1. AlIn3Sb2Bi2 (Fmm2): PET-OMat-S (machine-learned potential) speed of sound (shear waves, polycrystal) 1.704 km s⁻¹, θ_D from elastic constants 170.6 K
2. NiSi (Pmmn): DFT-PBEsol speed of sound (shear waves, polycrystal) 3.504 km s⁻¹, θ_D from elastic constants 520.6 K [measured: NiSi (Pnma): Debye temperature 497 K (single crystal, calorimetric, T^3 term of the low-temperature specific heat)]
3. Cu2ZnSiS2Se2 (C2): DFT-PBEsol speed of sound (shear waves, polycrystal) 2.637 km s⁻¹, θ_D from elastic constants 329.2 K
4. Nb5Zn (Cmmm): HSE03 speed of sound (shear waves, polycrystal) 2.411 km s⁻¹, θ_D from elastic constants 312.9 K
5. NaGaGeSeS3 (P1): PET-OMAD-S (machine-learned potential) speed of sound (shear waves, polycrystal) 1.773 km s⁻¹, θ_D from elastic constants 202.5 K
6. Nb2Ni3Pt (C2): DFT (r2SCAN) speed of sound (shear waves, polycrystal) 2.526 km s⁻¹, θ_D from elastic constants 354.0 K
7. BaSrCa3O5 (Cm): DFT-PBEsol speed of sound (shear waves, polycrystal) 3.580 km s⁻¹, θ_D from elastic constants 473.5 K
8. In4Al2As3P3 (P3m1): DFT-PBEsol speed of sound (shear waves, polycrystal) 2.644 km s⁻¹, θ_D from elastic constants 300.6 K
9. K4Pt2Se3S (C2): DFT-PBEsol speed of sound (shear waves, polycrystal) 1.797 km s⁻¹, θ_D from elastic constants 202.0 K
10. Ba2La2Te3S (Cm): PET-OMAD-S (machine-learned potential) speed of sound (shear waves, polycrystal) 1.971 km s⁻¹, θ_D from elastic constants 201.9 K
11. Cd2Hg2SeS3 (C2): DFT-PBEsol speed of sound (shear waves, polycrystal) 1.580 km s⁻¹, θ_D from elastic constants 179.4 K
12. α-Ga2O3: DFT (r2SCAN) speed of sound (shear waves, polycrystal) 3.985 km s⁻¹, θ_D from elastic constants 621.7 K [measured: Ga2O3 (C2/m): Debye temperature 562 K (single crystal, from elastic constants measured by resonant ultrasound spectroscopy)]
13. Mg2Hf2As3P (Pm): PET-OMat-S (machine-learned potential) speed of sound (shear waves, polycrystal) 2.607 km s⁻¹, θ_D from elastic constants 316.1 K
14. Ca4Al3GaO10 (C2/m): DFT-PBEsol speed of sound (shear waves, polycrystal) 4.232 km s⁻¹, θ_D from elastic constants 620.8 K
15. SrCa2Mg6Sb6 (P-31m): PET-OMat-S (machine-learned potential) speed of sound (shear waves, polycrystal) 2.510 km s⁻¹, θ_D from elastic constants 268.1 K
16. Ca3GeS4 (Pmm2): DFT (LDA) speed of sound (shear waves, polycrystal) 3.597 km s⁻¹, θ_D from elastic constants 428.1 K